Computed values

Formula; Symmetry; System; Method; Remark; Average volume per atom [Å³/atom]; observed
Ca3BBiO3; P6_3/mmc; -; DFT-PBEsol; -; 18.3; -
CuAl7; P4/mmm; -; DFT-r2SCAN; -; 15.2; -
PdNiGeSi; Pmn2_1; -; DFT-PBEsol; -; 13.9; -
Nb10CoRh; C2/m; -; DFT-PBEsol; -; 16.5; -
CuIr3; Cmmm; -; DFT-HSE06; -; 13.6; -
ordered La3As1.5P0.5; Cm; +0.5% axial strain in the [100] direction; DFT-HSE06; -; 33.4; -
ScNiPdIn; F-43m; -; DFT-HSE06; -; 16.4; -
ZrAlGa2; P4/mmm; -; r2SCAN+SOC; -; 17.0; -
Rb2KCl3; P-3m1; -; DFT-PBEsol; -; 33.5; -
rock-salt tungsten carbide; -; -; DFT-r2SCAN; -; 10.4; WC (P-6m2): volume = 10.38 Å³/atom (300 K, diffraction)
CdP2; Pna21; -; PBEsol+D3(BJ); -; 22.1; volume = 23.07 Å³/atom (diffraction)
KCsO; P4/nmm; -; SevenNet-l3i5 (machine-learned potential); -; 29.3; -
Cd6HgS6Se; R3m; -; PET-OMat-S (machine-learned potential); -; 26.8; -
NbMo3; Immm; at 8 GPa; r2SCAN+SOC; -; 15.7; -
MoRh2Pt; Cmmm; -; GAM; -; 14.8; -
Ga2Al2N3Sb; P3m1; at 5 GPa; MS2; -; 13.7; -
V2CuGa; P4/mmm; -; DFT-r2SCAN; -; 12.9; -
PtTi2S3Se3; P3m1; -; SCAN+rVV10; -; 20.7; -
LaYCu2O4; P-3m1; -; mBEEF; -; 16.8; -
Hf2NbSb; P4/mmm; -; rVV10; -; 21.3; -
Hf2ZrGa3Al6; Fmmm; (001)-plane biaxial strain: -0.8%; DFT-PBEsol; -; 16.7; -
L12 Pt3Ni; -; -; DFT-HSE06; doubtful; 14.4; -
MgTi2Cr; P4/mmm; -; DFT-r2SCAN; -; 16.8; -
ordered GaAlTe0.5Se2.5; P1; -; PET-MAD-S 1.6+D3(BJ) (machine-learned potential); -; 26.1; -